Calculated properties

Cs2KTiF6 (Fm-3m, no. 225), neutral interstitial Cu atom, supercell size: 30 atoms | HSE06 | total spin magnetic moment of the cell 2 Bohr magnetons | largest local spin magnetic moment μ_spin 0.762 Bohr magnetons
SnSSe (F-43m, no. 216), (001) surface, t_film = 10.6 Å | PBEsol | calculated minimum vertical band gap 0.453 eV
Sr2MgPd3Ge4 (C222), La substituting for Sr, 1 in 6 | HSE06 | substitution energy E_sub -1.18 eV
WPt2Ge3 (Pmc2_1, no. 26), (110) surface, t_film = 10.1 Å | HSE12s | work function φ 4.77 eV
NbIr4Al5 (P4/mmm, no. 123), (110) surface, t_film = 8.4 Å | r2SCAN | mean distance to the closest neighbouring atom 2.547 Å | height difference between the highest and lowest nuclei in the film 6.648 Å | shortest interatomic contact 2.489 Å
tetragonal SrTiO3, K on the Ti site, substituted fraction x = 1/8 | r²SCANh | calculated width of the largest electronic gap close to EF 1.822 eV | calculated occupied-unoccupied gap 0.329 eV | total spin magnetic moment of the cell 3 Bohr magnetons | largest local spin magnetic moment μ_spin 0.426 Bohr magnetons; vs experimental value: undoped SrTiO3 (perovskite, I4/mcm): band gap = 3.22 eV (single crystal, 8 K, photoluminescence)
MgY2Au (P4/mmm, no. 123), (110) surface, t_film = 10.4 Å | HSE06 (remark: doubtful: it includes the strain energy of another functional's geometry) | surface formation energy 1.05 J/m²
Sr2MgS3 (P-3m1, no. 164), (10-10) surface, t_film = 7.0 Å | r2SCAN | surface formation energy 0.85 J/m²
Rb2ZrCl2I4 (C2/m), (001) surface, 12.8 Å film | sX-LDA (remark: doubtful: it includes the strain energy of another functional's geometry) | surface formation energy 0.08 J/m²
Hf2Ta2V3C7 (R3m, no. 160), Ti on the vanadium site (site 3 of 3), 16.7% Ti-doped | r2SCAN | average DOS within approximately ±0.4 eV of the Fermi level 0.336 states/eV per atom
TiSiSb (P4/nmm, no. 129), (100) surface, t_film = 7.2 Å | r2SCAN | mean distance to the closest neighbouring atom 2.622 Å | height difference between the highest and lowest nuclei in the film 5.701 Å | shortest interatomic contact 2.454 Å
YScSe2 (P4/mmm, no. 123), Te on the Se site (next to 2 Sc and 4 Y), substituted fraction x = 1/16 | HSE06 | substitution energy E_sub 1.24 eV